Calculated properties

V7Ni in I4/mmm by GGA-PBEsol (remark: without LO-TO splitting) -> top zone-centre optical mode 313 cm⁻¹
tin hafnium bromide SnHfBr₆ in C2/m by rev-vdW-DF2 -> frequency of the lowest Γ-point optical mode (negative values denote imaginary frequencies) 31.48 cm⁻¹
C₆H₂B₂Cl₂S₄ in P1̄, at 2 GPa by HSE06+D3 -> calculated energy gap 3.68 eV
Ti₂Se₃Te in P6̄m2, -1.2% uniaxial strain along [0001] by rev-vdW-DF2 -> volume 22.8 A^3/atom
AuRh₇ intermetallic in Fm3̄m by GGA-PBEsol -> E_f 0.11 eV per atom
dicalcium cuprate in Immm, at 20 GPa by HSE -> calculated energy gap 0.00 eV; vs lab value: Ca2CuO3 (Immm) at ambient pressure: band gap 1.7 eV (electron spectroscopy)
rubidium lithium chromium iodide Rb₂LiCrI₆ in P3̄m1, -1.5% biaxial strain in the (0001) plane by r²SCAN -> largest local spin magnetic moment μ_spin 2.910 μ_B
CdMg3Te4 in Pmm2 by GGA-PBEsol -> hole effective mass m_h* harmonically averaged over directions 0.345 m_0, Hill shear modulus 12.16 GPa, E_Hill 32.92 GPa, median ħω of optical transitions 4.639 eV, Poisson's ratio (Hill) 0.354
SrCu₂GeO₄ in P3₂21 by GGA-PBEsol -> volume 12.7 A^3/atom
TiFe₂CoNi intermetallic in P4mm, on the lattice of MnFe2CoNi by HSE -> calculated energy gap 0.00 eV
NpAsTe in P4/nmm, +2% uniaxial strain along [001] by CHGNet 0.3.0 (machine-learned potential) -> volume 24.9 A^3/atom
In3Ga2Sb5 in C2/m by PET-MAD-S 1.6 (machine-learned potential) -> Hill shear modulus 23.42 GPa, E_Hill 61.25 GPa, Poisson's ratio (Hill) 0.308, polycrystalline P-wave velocity 3.492 km s⁻¹, shear sound speed (polycrystalline) 1.840 km s⁻¹, Debye temperature from elastic constants 206.2 K
Ga₈Se₅S₃ in P3m1, -1% biaxial strain in the (0001) plane by PET-MAD-S 1.6+D3(BJ) (machine-learned potential) -> strain energy 1.967 meV atom⁻¹, half-trace of the in-plane stress tensor (compression negative) -1.387 GPa
Hf3AuN in Pm-3m by r²SCAN -> calculated energy gap 0.00 eV
Nb3Rh in Pm-3n by r²SCAN -> Poisson's ratio (Hill) 0.309, polycrystalline P-wave velocity 6.040 km s⁻¹, shear sound speed (polycrystalline) 3.173 km s⁻¹, Debye temperature from elastic constants 410.6 K
Hg₂SiSe₄ in I4̄2m by DD-RSH-CAM -> calculated energy gap 1.70 eV
Hf₃Cu₄SiGe in P6̄ by r²SCAN -> density of states within about 0.2 eV of the Fermi energy 0.305 states/eV per atom
K2NiF4-type dicalcium germanate, +0.5% uniaxial strain along [110] by r²SCAN -> strain energy 0.153 meV atom⁻¹, uniaxial stress (+ tensile, − compressive) 1.142 GPa
LaCo intermetallic in P6₃/mmc, +1% biaxial strain in the (0001) plane by GGA-PBEsol -> density of states within about 0.2 eV of the Fermi energy 0.674 states/eV per atom, average v_F 3.752 10⁵ m/s, spin polarization ratio near the Fermi energy 9.26 %, largest local spin magnetic moment μ_spin 0.712 μ_B, magnetocrystalline anisotropy energy (MAE, easy axis positive) -0.270 meV atom⁻¹, magnetocrystalline anisotropy energy per unit volume (positive values favor an easy axis) -1.988 MJ/m³
Sb₂Ga₂SSe₅ in Cm by rev-vdW-DF2 -> volume 24.6 A^3/atom
TiPd₂ intermetallic in I4/mmm, at 10 GPa by OFR2 -> volume 14.3 A^3/atom
Ti₂Co₃Ag₂ intermetallic in R3m by vdW-DF-cx -> magnetic moment per atom 0.45 μ_B/atom
strontium gallium germanide SrGa₄Ge₃ in P4/mmm by r²SCAN -> E_f -0.09 eV per atom
TaPd intermetallic in P4/mmm by HSE -> density of states within about 0.2 eV of the Fermi energy 0.568 states/eV per atom, average v_F 6.499 10⁵ m/s, Hill shear modulus 77.71 GPa, E_Hill 208.8 GPa, elastic modulus C11 397.5 GPa, elastic modulus C12 119.0 GPa
sodium monouranate in Cmmm by MACE-MPA-0 (machine-learned potential) -> frequency of the lowest Γ-point optical mode (negative values denote imaginary frequencies) 65.30 cm⁻¹
molybdenum rhenium gallium carbide MoReGaC in P3̄m1, on the lattice of MoMnGaC by GGA-PBEsol -> calculated energy gap 0.00 eV
CrRh₂Pb intermetallic in I4/mmm, +2% biaxial strain in the (001) plane, other dimensions held by r²SCAN -> magnetic moment per atom 0.00 μ_B/atom
tin hafnium fluoride Sn₂HfF₈ in C2/m, +1.5% biaxial strain in the (001) plane, other dimensions held by GW (G0W0@HSE06) -> calculated energy gap 7.04 eV
scandium orthotantalate in P2₁ by r²SCAN -> volume 10.9 A^3/atom
lead mercury selenide Pb₃Hg₂Se₅ in R3̄m by GGA-PBEsol -> E_f -0.36 eV per atom
Hf₃Ti₂In₃ intermetallic in Immm by r²SCAN -> volume 20.4 A^3/atom
CrPd₉Ag₂ intermetallic in P4/mmm, spins ferromagnetic by GGA-PBEsol -> density of states within about 0.4 eV of the Fermi energy 1.136 states/eV per atom, spin polarization ratio near the Fermi energy 22.75 %, largest local spin magnetic moment μ_spin 2.663 μ_B